Mg1 O2 Zn1 in P3m1; MACE-MPA-0 (machine-learned potential); average volume per atom: 12.3 Å3/atom
HgZnS2 in P63mc; PET-OMat-S (machine-learned potential); average volume per atom: 23.4 Å3/atom
AlInB6P4Sb4 in Cm; PET-OMat-S (machine-learned potential); average volume per atom: 17.6 Å3/atom
Nb3 Ta1 in Fm-3m; PET-OMAD-S (machine-learned potential); average volume per atom: 17.6 Å3/atom
PbSnBr6 in R3; PET-OMAD-S+D3(BJ) (machine-learned potential); average volume per atom: 31.2 Å3/atom
Al2 Ga1 O6 Sc1 in R3; MACE-MPA-0 (machine-learned potential); average volume per atom: 9.8 Å3/atom
MoSiC2 in P63mc; LDA; average volume per atom: 11.3 Å3/atom
CsCl-type CoFe; MACE-MPA-0 (machine-learned potential); average volume per atom: 11.7 Å3/atom; vs experiment: volume 11.66 Å³/atom (diffraction)
As1 Ga4 P3 in Amm2; vdW-DF-cx; average volume per atom: 21.5 Å3/atom
Ta3Ga in Pm-3n; MACE-MPA-0 (machine-learned potential); average volume per atom: 16.7 Å3/atom
Al1 Sb1 in Cmcm; LDA; average volume per atom: 22.8 Å3/atom; vs experiment: Al1 Sb1 (F-43m): volume 28.86 Å³/atom (diffraction)
As2 Cs1 Fe2 in I4/mmm; MACE-MPA-0 (machine-learned potential); average volume per atom: 22.1 Å3/atom
Cs1 F4 K3 in Pm-3m; r²SCAN; average volume per atom: 21.5 Å3/atom
Al1 Ga1 P2 in Pmc21; PET-OMAD-S (machine-learned potential); average volume per atom: 20.3 Å3/atom
Br3 Ca2 Cl1 in Pm; PET-OMat-S (machine-learned potential); average volume per atom: 33.0 Å3/atom
Sc2In3AlN6 in C2/m; PET-OMAD-S (machine-learned potential); average volume per atom: 11.4 Å3/atom
Cd2 Se1 Te1 in Cm; r²SCAN; average volume per atom: 32.0 Å3/atom
O4 Si1 Zr1 in F-43m; SevenNet-l3i5 (machine-learned potential); average volume per atom: 24.1 Å3/atom; vs experiment: O4 Si1 Zr1 (I41/amd): volume 10.94 Å³/atom (diffraction)
C1 Cd1 Si1 Te1 in R3m; PET-OMat-S (machine-learned potential); average volume per atom: 22.8 Å3/atom
Ge1 Hf1 N2 O1 in Cm; SevenNet-l3i5 (machine-learned potential); average volume per atom: 16.0 Å3/atom
tetragonal LaVO4 in I41/amd; PET-OMat-S+D3(BJ) (machine-learned potential); average volume per atom: 15.3 Å3/atom; vs experiment: LaVO4 (P21/c): volume 13.91 Å³/atom (diffraction)
ZrSi2 in Cmcm; PET-OMat-S (machine-learned potential); average volume per atom: 16.8 Å3/atom; vs experiment: volume 16.79 Å³/atom (diffraction)
Si3Ge in P3m1; r²SCAN; average volume per atom: 20.7 Å3/atom
Al1 Ga1 O3 in Cm; PBE; average volume per atom: 10.3 Å3/atom
Hf1 O4 Zr1 in Pc; PBE; average volume per atom: 11.5 Å3/atom
BiSb3Sn4O14 in R-3m; PBE; average volume per atom: 13.8 Å3/atom
Pb2 Se1 Te1 in P4/mmm; MACE-MPA-0 (machine-learned potential); average volume per atom: 33.0 Å3/atom
HfZrGeTiO8 in P2; MACE-MPA-0 (machine-learned potential); average volume per atom: 12.9 Å3/atom
Hf1 Se4 Ta1 in C2/m; LDA; average volume per atom: 22.0 Å3/atom
Ge1 Pb2 Se4 Sn1 in P4/mmm; r²SCAN; average volume per atom: 27.4 Å3/atom
As4 Ga3 In3 Sb2 in Cm; LDA; average volume per atom: 26.8 Å3/atom
Mn2 Ni1 O3 in P-3m1; PBEsol; average volume per atom: 9.8 Å3/atom